Simulation summary

Formula & Method & Average volume per atom [Å³/atom] & observed \\
\hline
CrB-type ScSi & hybrid DFT (HSE06) & 18.0 & - \\
half-Heusler SnPtMn & SCAN & 19.6 & volume 20.48 Å³/atom (diffraction) \\